Compound, Space group, experiment, Method, Remark, Result
Mg4TeSe3, P4/nmm, -, DFT-HSE06, -, theoretical minimum direct band gap 2.09 eV
tetragonal AlNO6Si2Sr2, P-421m, -, DFT-HSE06, -, theoretical minimum direct band gap 5.68 eV
TlTmHfSe4, P-1, -, DFT-HSE06, 4f levels left out, theoretical minimum direct band gap 1.61 eV
monoclinic As2O5, P21/c, -, DFT-HSE06, -, theoretical minimum direct band gap 3.36 eV; theoretical band-gap energy (incl. SOC) 3.30 eV
orthorhombic HfO8Pb3, Cmmm, -, DFT-HSE06, -, theoretical minimum direct band gap 1.67 eV; theoretical band-gap energy (incl. SOC) 1.65 eV; theoretical density 9.51 g/cm³; formation energy ΔE_cp relative to the most competing phases 30 meV atom⁻¹
trigonal Mg2O9Sc2Sn2, P-3, -, DFT-HSE06, -, theoretical minimum direct band gap 4.34 eV; theoretical density 5.02 g/cm³; formation energy ΔE_cp relative to the most competing phases 44 meV atom⁻¹
trigonal ordered Cd0.2Zn0.8Te, P3m1, -, DFT-HSE06, -, theoretical minimum direct band gap 1.86 eV
monoclinic InGaO3, C2/m, "band gap 3.3 eV (β-Ga2O3 type, approximate)", DFT-HSE06, -, theoretical minimum direct band gap 3.49 eV; theoretical band-gap energy (incl. SOC) 3.44 eV
rhombohedral RhS6Sc3, R3, -, r²SCAN+rVV10, -, theoretical minimum direct band gap 1.23 eV
monoclinic Ag3LaO6, P21/m, -, DFT-HSE06, -, theoretical minimum direct band gap 2.56 eV
trigonal CaInMgSbSi, P3m1, -, r²SCANh, -, theoretical minimum direct band gap 0.63 eV; theoretical density 4.18 g/cm³; formation energy ΔE_cp relative to the most competing phases 95 meV atom⁻¹
hexagonal Br3LiPb3S4Si, P63, -, DFT-HSE06, -, theoretical minimum direct band gap 3.71 eV; theoretical density 5.33 g/cm³; formation energy ΔE_cp relative to the most competing phases -3 meV atom⁻¹
KBa2PCl2, P-3m1, -, DFT-HSE06, -, theoretical minimum direct band gap 2.11 eV; theoretical band-gap energy (incl. SOC) 2.10 eV
wittichenite (BiCu3S3), -, "band gap 1.2 eV (indirect, approximate, optical absorption); BiCu3S3 (P212121): smallest direct gap 1.18 eV (film, 80 K, optical absorption onset)", DFT-HSE06, -, theoretical minimum direct band gap 1.86 eV; theoretical band-gap energy (incl. SOC) 1.29 eV
triclinic NaNbO3, P-1, "NaNbO3 (Pbcm): smallest direct gap 4.45 eV (295 K, spectroscopic ellipsometry)", DFT-HSE06, -, theoretical minimum direct band gap 5.20 eV
cubic Cl2InTl, P213, -, DFT-HSE06, -, theoretical minimum direct band gap 2.84 eV